Computed values

[r2SCAN+rVV10] monoclinic NbO(SeO3)F [P2_1/c, No. 14]: volume = 14 A^3/atom
[DFT-r2SCAN] MnFeRu4SnSb [P4/mmm]: volume = 15 A^3/atom
[r2SCAN+U] CoAlCrO4 [Imma]: volume = 10 A^3/atom
[DFT-r2SCAN] orthorhombic Sc3HfH8 [Cmmm, No. 65]: volume = 9 A^3/atom
[DFT-r2SCAN] hexagonal NiSi9 [P6_3/mmc, No. 194]: volume = 21 A^3/atom
[DFT-r2SCAN] orthorhombic Hf3WN6 [Pmn2_1, No. 31]: volume = 11 A^3/atom
[r2SCAN+rVV10] InGaSe [R-3m]: volume = 26 A^3/atom
[r2SCAN+U] LaAgRuO4 [Pmc21]: volume = 15 A^3/atom
[r2SCAN+rVV10] TlSb [F-43m]: volume = 37 A^3/atom; vs expt.: TlSb (Pm-3m): volume 28.76 Å³/atom (diffraction)
[r2SCAN+rVV10] α-SnS [Pnma], no spin: volume = 24 A^3/atom; vs expt.: SnS (Pnma): volume 24.54 Å³/atom (diffraction)
[DFT-r2SCAN] tetragonal Ba3IrO5 [P4bm, No. 100]: volume = 18 A^3/atom
[r2SCAN+rVV10] Nb2SiO7 [P21]: volume = 13 A^3/atom
[DFT-r2SCAN] monoclinic Al2ZrO5 [C2/c, No. 15]: volume = 10 A^3/atom
[DFT-r2SCAN] monoclinic GaHf2O4 [P2_1/m, No. 11]: volume = 13 A^3/atom
[DFT-r2SCAN] tetragonal Co2TiIn [P4/mmm, No. 123]: volume = 14 A^3/atom
[r2SCAN+U] monoclinic CaNiScO4 [P2_1/c, No. 14]: volume = 11 A^3/atom
[r2SCAN+rVV10] ZrRu2O7 [P21]: volume = 11 A^3/atom
[DFT-r2SCAN] orthorhombic RuOs3O8 [Immm, No. 71]: volume = 11 A^3/atom
[DFT-HSE06] orthorhombic Ca2Cu5Co4AuGe4O24 [P222, No. 16]: volume = 9 A^3/atom
[r2SCAN+U] Cu2NiO3 [C2/m]: volume = 10 A^3/atom
[r2SCAN+rVV10] Ge2TaSe4 [C2/m]: volume = 23 A^3/atom
[DFT-r2SCAN] tetragonal CuBe2GaSe4 [I-4, No. 82]: volume = 19 A^3/atom
[r2SCAN+rVV10] Co3Ag3Sb4 [C2/m]: volume = 18 A^3/atom
[r2SCAN+rVV10] triclinic LaW2As5 [P-1, No. 2]: volume = 21 A^3/atom